First-principles data

1. dolomite-type MgCdC2O6 (R-3): MACE-MPA-0 (machine-learned potential) volume 10.7 A^3/atom [measured: volume = 10.30 Å³/atom (diffraction)]
2. Fe2Au5Si (Pbam): MACE-MPA-0 (machine-learned potential) (remark: not the ground state; doubtful: it relaxed to a cell whose proportions differ from the given one's by over 8%) volume 16.5 A^3/atom
3. In3BN2Sb2 (Pm): DFT-LDA volume 20.2 A^3/atom
4. NaP3O8 (C2/m): SCAN+rVV10 volume 10.5 A^3/atom
5. Ta2Ge (I4/mmm): MS-B86bl volume 16.8 A^3/atom
6. WMn2Ge (P4/mmm), +0.75% biaxial strain parallel to (001): SCAN volume 12.4 A^3/atom
7. C12H16CdN2S8 (C2/m), -1.6% biaxial strain parallel to (010): rVV10 volume 13.6 A^3/atom
8. BaLaMnO4 (I4mm): DFT (r2SCAN) volume 14.3 A^3/atom
9. CuAu-type In0.5Ga0.5P, -2.4% biaxial strain parallel to (001): CHGNet 0.3.0 (machine-learned potential) volume 22.8 A^3/atom
10. SnGeSi3 (Imm2): GFN1-xTB (tight binding) volume 24.1 A^3/atom
11. VS2H (R3m): r²SCAN+D3(BJ) volume 13.1 A^3/atom
12. MnTiVSe4 (Cm), moments aligned in the same direction: WC (remark: doubtful: the cell may not be fully relaxed) volume 19.2 A^3/atom
13. ZrTaCSn (P3m1): DFT (PBEsol) volume 16.3 A^3/atom
14. Ba2GeSe2S2 (P21/m): SevenNet-l3i5 (machine-learned potential) volume 30.3 A^3/atom
15. Ca6In2O (Fm-3m), +2% biaxial strain in the (110) plane: HSE03 volume 28.7 A^3/atom
16. Cu2Pb3Se3Te2 (R-3m): DFT (r2SCAN) volume 25.6 A^3/atom